Simulation summary

DFT (PBE) run on Li3Ni2Ga3 intermetallic (space group Pn-3m) finished: D_calc = 5.61 g/cc, atomisation energy per atom = 3.14 eV/atom, total density of states (TDOS) at EF = 0.36 per eV per atom
DFT (r2SCAN) run on manganese hydride (Mn4H9) (space group R-3m) finished: formation energy = 0.1 eV/atom
DFT (r2SCAN) run on BaPdPo (space group P63/mmc) finished: net magnetization = 0.0 Bohr magnetons per atom
DFT (r2SCAN) run on TiAuAl (space group F-43m) finished: bulk modulus K = 131 GPa
r²SCAN+U run on iron tungsten oxide (Fe2W2O9) (space group I4/m) finished: cell volume per atom = 22 Å^3/atom
r²SCAN+rVV10 run on cesium vanadium oxide (CsVO3) (space group Pbcm) finished: formation energy = -2.6 eV/atom
DFT (r2SCAN) run on NaMnO4 (space group I41/a) finished: formation energy = -1.5 eV/atom
r²SCAN+U+V run on chromium fluoride (CrF2) (space group I4/mcm), element: Cr finished: mean Hubbard parameter U from r2SCAN linear-response calculations = 5.52 eV, metal–ligand ⟨V⟩ (LR, r2SCAN) = 1.02 eV
r²SCAN+rVV10 run on K4Sb2S7 (space group Fmm2) finished: cell volume per atom = 29 Å^3/atom
PBE+U linear response, mean field run on vanadium oxide (V3O5) (space group P-1), transition: Curie finished: mean-field TC from linear-response exchange parameters = 230 K
r²SCAN+rVV10 run on barium magnesium nitride (BaMg2N2) (space group I4/mmm) finished: net magnetization = 0.0 Bohr magnetons per atom
hybrid DFT (HSE06) run on strontium lead hafnium oxide (SrPbHf2O6) (space group R3) finished: computed minimum direct energy gap = 4.54 eV
DFT (PBE) run on ThPaSb (space group P4/nmm) finished: formation energy = -0.5 eV/atom
r²SCAN+rVV10 run on MnNiSn4 intermetallic (space group I4/mcm) finished: largest atomic magnetic moment = 3.81 Bohr magnetons, saturation magnetisation μ_0M_s = 0.00 T, absolute spin polarisation at the Fermi level = 0.0 %, energy by which FM order is favored over the best competing order = -121 meV per magnetic atom
r²SCAN+rVV10 run on rubidium tantalum chloride (Rb2TaCl6) (space group I4/mmm) finished: D_calc = 3.80 g/cc, E_hull (compound itself excluded from the hull) = -22 meV per atom, atomisation energy per atom = 3.98 eV/atom
r²SCAN+U+rVV10 run on MnO(OH) (space group P1) finished: cell volume per atom = 9 Å^3/atom [experiment: MnO(OH) (Pnma): volume 8.72 Å³/atom (diffraction)]
DFT (r2SCAN) run on rubidium copper fluoride (Rb2CuF6) (space group I4/mmm) finished: D_calc = 3.85 g/cc, atomisation energy per atom = 3.40 eV/atom
DFT (r2SCAN) run on Fe2Ru(CN)6 (space group P-31m) finished: computed minimum direct energy gap = 0.84 eV
r²SCAN+rVV10 run on HfZrO2S2 (space group R3m) finished: formation energy = -2.8 eV/atom
DFT (r2SCAN) run on strontium rhodium silicide (SrRh2Si2) (space group I4/mmm), non-spin-polarized finished: formation energy = -1.0 eV/atom
DFT (PBE) run on lanthanum aluminum iodide (La2Al2I) (space group P63/mmc) finished: formation energy = -0.8 eV/atom
DFT (r2SCAN) run on Cs2CeO3 (space group Cmc21) finished: D_calc = 5.22 g/cc, E_hull (compound itself excluded from the hull) = -37 meV per atom, atomisation energy per atom = 4.83 eV/atom
r²SCAN+rVV10 run on rock-salt CsBr finished: net magnetization = 0.0 Bohr magnetons per atom
DFT (PBE) run on NaCl-type TlI finished: cell volume per atom = 45 Å^3/atom [experiment: TlI (Pm-3m): volume 36.99 Å³/atom (diffraction)]
r²SCAN+rVV10 run on TiTaNbMo intermetallic (space group F-43m) finished: computed energy gap = 0.0 eV
DFT (r2SCAN) run on SrP2O6 (space group Fdd2) finished: cell volume per atom = 15 Å^3/atom [experiment: SrP2O6 (P21/c): volume 13.76 Å³/atom (diffraction)]
HSEsol run on Cu2TeS3 (space group Cc) finished: formation energy = -0.2 eV/atom
DFT (r2SCAN) run on titanium nickel germanide (Ti8Ni9Ge2) (space group P-6m2) finished: formation energy = -0.5 eV/atom
DFT (r2SCAN) run on Ca2Ga3Al intermetallic (space group P3m1) finished: net magnetization = 0.0 Bohr magnetons per atom
a test of r²SCAN's magnetic order (no splitting calculated) run on Li2CoGeO4 (space group Pc) finished: HSE06 mean altermagnetic band splitting = 0.000 eV
DFT (PBE) run on ErScIr4Si4 (space group Pmma) finished: cell volume per atom = 16 Å^3/atom
PBEsol, from the elastic constants run on fluorite-type PtGa2 (space group Fm-3m) finished: polycrystalline longitudinal sound velocity = 3.91 km s⁻¹, transverse elastic wave velocity vt of the polycrystalline material = 1.47 km s⁻¹, Debye temperature θD calculated from elastic constants = 191 K